Cu3AsS4 (P-43m, #215) / r2SCAN meta-GGA / E_f: -0.27 eV atom⁻¹ [experimental value: Cu3AsS4 (Pmn21): formation enthalpy = -172.2 kJ/mol (powder, 298 K, EMF)]
LiAlTi2O6 (R3, #146) / HSE06 hybrid DFT / calculated bandgap energy: 4.89 eV
Ag37Bi2 (P-3, #147) / r2SCAN meta-GGA / density: 10.47 g cm⁻³ / E_coh per atom: 2.81 eV atom⁻¹ / D(EF): 0.26 per eV per atom
GaAlSi2Se2 (R-3m) / r²SCAN+rVV10 / modulus of elasticity in shear: 24 GPa / modulus of elasticity: 61 GPa
CuAsS2 (R-3, #148) / r²SCAN+rVV10 / net magnetization: 0.00 μB/atom
Mg5In4Ga4Se17(100) surface (I-4, #82) / r²SCAN+rVV10 / VBM depth below vacuum: 6.19 eV
SrSiN2 (C2/c, #15) / r2SCAN meta-GGA / E_f: -1.35 eV atom⁻¹
Cs8Zn11GeS16 (P1, #1) / HSE06 hybrid DFT / calculated electronic band gap Eg with SOC included: 2.82 eV
Pb2Te3 (C2/c), (112) surface / r²SCAN+rVV10 / γ_surf: 0.42 J/m2
LiMnPd14S16 (C2, #5) / r2SCAN meta-GGA / density: 6.09 g cm⁻³ / energy relative to competing phases: 44 meV/atom / E_coh per atom: 3.93 eV atom⁻¹
Ca5LaCu16Al7 (I4mm, #107) / r2SCAN meta-GGA / incompressibility: 78 GPa
Sc3B4Cl (P-6m2) / r2SCAN meta-GGA / calculated bandgap energy: 0.00 eV
La2Ni3Ge5 (Ibam, #72) / r2SCAN meta-GGA / net magnetization: 0.00 μB/atom
Ag8Ru8O27 (P-4m2, #115) / r²SCAN+U / volume per atom: 12.1 Å3/atom
BaTaN2 (P4/nmm, #129) / r2SCAN meta-GGA / density: 8.34 g cm⁻³ / energy relative to competing phases: 151 meV/atom / E_coh per atom: 6.07 eV atom⁻¹ / D(EF): 0.45 per eV per atom
La3Sb5O12 (I-43m, #217) / r2SCAN meta-GGA / average surface energy of the equilibrium crystal shape: 0.67 J/m2 / flatness of the Wulff construction: 1 / crystal elongation from the Wulff construction: 1 / E_form (5 nm NP): -2.271 eV atom⁻¹
RbSrAu3 (Cmcm) / r2SCAN meta-GGA / net magnetization: 0.00 μB/atom
Li6AgPb8Cl24 (C2) / HSEsol / net magnetization: 0.00 μB/atom
Sc2W5B7(111) surface (Cmcm, #63) / r2SCAN meta-GGA / γ_surf: 2.92 J/m2
H6Si2C2O3 (P321) / r²SCAN+rVV10 / sliding barrier ΔE_slide: 0.30 meV Å⁻² / sliding barrier ΔE_slide (larger value if there are two inequivalent gaps): 0.30 meV Å⁻²
LiGdHg2Cd12S16 (I-42m, #121) / r²SCAN+rVV10 / E_f: -0.83 eV atom⁻¹
AlTi4N3 MAX phase(10-11) surface / DFT (PBEsol) / γ_surf: 2.23 J/m2
LiTl11Pa4F32 (P1, #1) / PBE0 / calculated smallest direct band-gap energy Eg,dir: 5.73 eV / density: 6.74 g cm⁻³ / energy relative to competing phases: 4 meV/atom
DyZnAsO (R-3m, #166) / r²SCANh / E_f: -2.07 eV atom⁻¹